Calculated properties

Formula & Symmetry & Case & experimental value & Theory & Remark & Result \\
\hline
hexagonal Ca$_3$VCAs$_2$ & P$\bar{6}$m2, no. 187 & point defect $\mathrm{Va_{V}}^{×}$, 28 atoms per supercell, pure elements as reference & - & r2SCAN meta-GGA & doubtful: it includes the strain energy of another functional's geometry & defect formation energy 1.41 eV \\
phenacite-type germanium(IV) nitride(0001) slab & - & 4.6-Å-thick slab & - & HSE06@PBE & - & ionization energy 6.91 eV \\
trigonal WSSe & P$\bar{3}$m1, no. 164 & sheet, 3-layer & - & rev-vdW-DF2 & doubtful & E$_{vac}$ − E$_{CBM}$ 4.51 eV \\
1T-platinum diselenide & - & sheet, 3-layer & - & r2SCAN meta-GGA & - & ionization energy 5.11 eV \\
Sn3Se2Te & Immm & (100) surface, 8.7 Å film & - & DFT-LDA & - & E$_{vac}$ − E$_{CBM}$ 4.21 eV \\
rhombohedral TiTaCN(11$\bar{2}$0) slab & R3m, no. 160 & 6.1-Å-thick slab & - & r2SCAN meta-GGA & - & work function 3.78 eV \\
monoclinic MgZnO$_2$(100) slab & C2/m, no. 12 & 19.3-Å-thick slab & - & DFT (PBE) & - & ionization energy 5.15 eV \\
GeSiO4 & P21/c & (010) surface, 4.3 Å film & - & HSE06@PBE & - & ionization energy 10.02 eV \\
orthorhombic Y$_2$HfO$_5$(001) slab & Cmcm, no. 63 & 10.9-Å-thick slab & - & DFT (PBE) & - & E$_{vac}$ − E$_{CBM}$ 1.33 eV \\
NiFe & Pmma & (001) surface, 4.3 Å film & - & DFT (PBEsol) & - & surface energy per unit area 2.37 J m-2 \\
tetragonal CsMn$_2$P$_2$(101) slab & I4/mmm, no. 139 & 7.3-Å-thick slab & - & revPBE & - & net spin moment 0.98 μ_B/atom \\
TiSiC2 & P3m1 & neutral C vacancy (next to 4 Ti), under +2% of biaxial strain in the (0001) plane (on the ordered crystal's own axes), 32-atom cell & - & DFT (PBEsol) & - & mean radial displacement of the defect's first coordination shell (positive outward) -0.062 Å; max. displacement of host atoms 0.068 Å \\
hexagonal MoAs (molybdenum monoarsenide) & P6$_3$/mmc, no. 194 & point defect $\mathrm{As_{i}}^{×}$, supercell size: 32 atoms, chemical potential limit: Mo-rich & - & PET-MAD-S 1.6 (machine-learned potential) & - & defect formation energy 5.10 eV \\
CaIn2Si2 & P2 & As substituting for Si (5-fold site), 1 in 12 & - & SevenNet-l3i5 (machine-learned potential) & - & energy of substitution -1.22 eV \\
MnFe2Si & Fm-3m & - & volume = 10.92 Å³/atom (diffraction) & PET-OMat-S (machine-learned potential) & - & volume per atom 10.9 Å^3/atom \\
orthorhombic germanium monosulfide & Pnma, no. 62 & sheet, 3-layer & GeS (orthorhombic layered, Pnma): ionisation energy = 5.74 eV (XPS) & DFT (PBE) & - & ionization energy 4.91 eV \\